{"formula": "ScNi₄Ga", "sg": "#216", "xc": "PBEsol", "V/N [Å3/atom]": 12.4}
{"formula": "KCu₃O₂", "sg": "#164", "xc": "MACE-MPA-0 (machine-learned potential)", "bulk modulus B_0 [GPa]": 34}
{"formula": "HfIr", "sg": "Pmma", "xc": "vdW-DF3-opt1", "DOS within ~0.2 eV of E_F [states/eV per atom]": 0.624, "mean Fermi velocity ⟨v_F⟩ [10⁵ m/s]": 5.815}
{"formula": "NbGa", "sg": "#63", "xc": "r²SCAN", "mass per unit volume [g/cm³]": 8.196, "⟨d_NN⟩ [Å]": 2.540, "unit-cell parameter a [Å]": 3.542, "cell length b [Å]": 9.928, "unit-cell edge length c [Å]": 3.748, "average nearest-neighbor distance at the 2-coordinate Ga site [Å]": 2.442}
{"formula": "ordered GeS₀.₅Te₀.₅", "sg": "#160", "case": "at p = 2 GPa", "xc": "HSE06", "calculated band gap [eV]": 0.78}
{"formula": "Au₃Ag₂", "sg": "#12", "case": "(001)-plane biaxial strain: +2.4%, cell clamped out of plane", "xc": "PBEsol", "frequency of the lowest Γ-point optical mode (negative values denote imaginary frequencies) [1/cm]": 59.14}
{"formula": "KCoO₂", "sg": "#129", "case": "(001)-plane biaxial strain: +2%, cell clamped out of plane", "xc": "HSE06", "remark": "not the ground state", "calculated band gap [eV]": 2.89}
{"formula": "NaSnH", "sg": "P21/m", "xc": "MS2", "remark": "doubtful: the gap is so narrow that the bands may be crossed or inverted", "calculated band gap [eV]": 0.06}
{"formula": "C54 TiGe2", "sg": "Fddd", "xc": "r²SCAN", "unit-cell parameter a [Å]": 5.045, "cell length b [Å]": 8.626, "unit-cell edge length c [Å]": 8.732, "mass per unit volume [g/cm³]": 6.752, "⟨d_NN⟩ [Å]": 2.616, "minimum first-shell distance around Ti [Å]": 2.616, "observed": "a = 8.618, b = 5.037, c = 8.796 Å (powder XRD, on the paper's own axes), density 6.69 g/cm³ (TiSi2 type, X-ray)"}
{"formula": "Ga₄BP₄Sb", "sg": "#160", "case": "at p = 3 GPa", "xc": "r²SCAN", "frequency of the lowest Γ-point optical mode (negative values denote imaginary frequencies) [1/cm]": 40.71}
{"formula": "ordered Hf₀.₅Ti₀.₅S₂", "sg": "#31", "xc": "HSE06", "effective mass of electrons [m0]": 0.67}
{"formula": "Mg₄IrRhGe₂", "sg": "#187", "xc": "r²SCAN", "mass per unit volume [g/cm³]": 6.454, "⟨d_NN⟩ [Å]": 2.662, "unit-cell parameter a [Å]": 4.266, "unit-cell edge length c [Å]": 8.778, "average nearest-neighbor distance at the 3-coordinate Rh site [Å]": 2.463}
{"formula": "MoCu₃", "sg": "#59", "case": "using the MoNi₃ cell parameters", "xc": "PBEsol+DMFT", "highest long-lived on-site d-electron moment in the paramagnetic (PM) phase [Bohr magnetons]": 0.455, "largest equal-time local magnetic moment of any d shell [Bohr magnetons]": 1.895, "mass enhancement m*/m": 1.305}
{"formula": "Sc₄PdAg", "sg": "#65", "xc": "r²SCAN", "DOS within ~0.2 eV of E_F [states/eV per atom]": 1.503}
{"formula": "CsRbLiRhBr6", "sg": "P3m1", "xc": "AM05", "calculated E_g^dir [eV]": 1.466}
{"formula": "KNaCdSe₂", "sg": "#119", "xc": "r2SCAN+D3(BJ)", "frequency of the lowest Γ-point optical mode (negative values denote imaginary frequencies) [1/cm]": 53.82, "one-third of the trace of the high-frequency dielectric tensor": 4.816, "directionally averaged long-wavelength refractive index": 2.195}